Simulation summary

compound, space group, system, functional, remark, result, experimental value
LuSb2O4Cl, P4/mmm, -, HSE06 hybrid DFT, -, calculated minimum direct band gap 2.416 eV; mh* (harmonic average over directions) 0.740 mₑ, -
Ti4W5, "I4/mmm, No. 139", uniaxial strain ε = +3.6% along [100], DFT (PBEsol), -, D(E) averaged from about 0.2 eV below to about 0.2 eV above EF 1.215 states/eV per atom; strain-induced change in total energy 11.17 meV per atom; uniaxial stress (tension positive) 6.449 GPa, -
AlBiSiS, "P3m1, No. 156", -, HSE06+D3(BJ), -, calculated minimum direct band gap 0.691 eV, -
Rh5Fe, "P4/mmm, No. 123", -, PET-OMat-S (machine-learned potential), not the ground state; without LO-TO splitting, highest phonon wavenumber at q = 0 (without LO–TO splitting) 256 cm^-1, -
SbSe, "Imm2, No. 44", "(010) biaxial strain, ε = -4.5%", LAK, -, calculated E_gap 0.00 eV, -
Pb2CdZnSe4, "Pm, No. 6", -, DFT (PBEsol), -, enthalpy of formation -0.45 eV/atom, -
NaAlGeSe4, "I-4, No. 82", -, HSEsol, -, calculated E_gap 2.95 eV, -
NaCd2AlTe4, "I-42m, No. 121", -, r2SCAN meta-GGA, -, G_VRH 10.92 GPa; Hill Young's modulus EH 29.63 GPa; elastic stiffness coefficient c11 48.60 GPa; elastic stiffness coefficient c12 29.25 GPa; elastic stiffness coefficient c13 30.09 GPa, -
WS2, R-3m, -, rVV10, -, volume 18.5 Å^3/atom, WS2 (R3m): volume 17.74 Å³/atom (diffraction)
CoCu3, Cmcm, spins parallel, PBEsol+SOC, -, D(E) averaged from about 0.4 eV below to about 0.4 eV above EF 0.759 states/eV per atom; maximum local spin moment 1.460 μ_B; maximum on-site orbital magnetic moment (absolute value) 0.083 μ_B, -
CrTe2, "C2/m, No. 12", moments aligned in the same direction, HSE06 hybrid DFT, -, calculated E_gap 0.00 eV, -
Mn2CoIn, "F-43m, No. 216", "(001) biaxial strain, ε = +1.2%", DFT (PBEsol), doubtful, volume 13.4 Å^3/atom, -